DFT results

[SevenNet-l3i5 (machine-learned potential)] GaB3As4 [P-3m1, #164] (remark: without LO-TO splitting): ω_max(Γ) = 672 1/cm
[DFT-PBEsol] SnWHf [I4/mmm, #139] (remark: without LO-TO splitting): ω_max(Γ) = 208 1/cm
[DFT-PBEsol] AlCuCo [I4mm, #107], -2.4% uniaxial strain along [110] (remark: without LO-TO splitting): ω_max(Γ) = 333 1/cm
[SevenNet-l3i5 (machine-learned potential)] Rh2AlSc [Fm-3m, #225], on the lattice of ScZrRh2 (remark: without LO-TO splitting): ω_max(Γ) = 221 1/cm
[DFT-r2SCAN] strontium orthogermanate [I4/mmm, #139], +1% biaxial strain in the (001) plane (remark: without LO-TO splitting): ω_max(Γ) = 587 1/cm
[SevenNet-0 (machine-learned potential)] CaOs2Al3 [P4/mmm] (remark: without LO-TO splitting): ω_max(Γ) = 364 1/cm
[DFT-r2SCAN] ScAg2NaCl6 [R-3, #148], +2% uniaxial strain along [1-100], other dimensions held (remark: without LO-TO splitting): ω_max(Γ) = 279 1/cm
[rev-vdW-DF2] AlSBr [P3m1, #156] (remark: without LO-TO splitting): ω_max(Γ) = 425 1/cm
[DFT-r2SCAN] In3PSb2 [P3m1, #156] (remark: without LO-TO splitting): ω_max(Γ) = 297 1/cm
[AM05] GaNiP [F-43m, #216] (remark: without LO-TO splitting): ω_max(Γ) = 233 1/cm
[DFT-r2SCAN] CdBa2TeO6 [R-3, #148], +2.4% biaxial strain in the (0001) plane (remark: without LO-TO splitting): ω_max(Γ) = 691 1/cm; vs expt.: unstrained CdBa2TeO6 (Fm-3m): highest zone-centre phonon = 745 cm⁻¹ (powder, Raman)
[DFT-PBEsol] TaZr3C2N2 [R-3m, #166], -1.5% biaxial strain in the (0001) plane (remark: without LO-TO splitting): ω_max(Γ) = 668 1/cm
[HSEsol] wolframite-type nickel molybdate (remark: not the ground state; without LO-TO splitting): ω_max(Γ) = 908 1/cm; vs expt.: highest zone-centre phonon = 852 cm⁻¹ (polycrystal, 295 K, Raman spectroscopy)
[PET-OMAD-S (machine-learned potential)] InBiO4 [P2/c], -1.5% biaxial strain in the (001) plane (remark: without LO-TO splitting): ω_max(Γ) = 652 1/cm
[DFT-r2SCAN] In2YRbI6 [R3, #146] (remark: without LO-TO splitting): ω_max(Γ) = 151 1/cm
[DFT-PBEsol] Pd3Zn [Pm-3m] (remark: without LO-TO splitting): ω_max(Γ) = 230 1/cm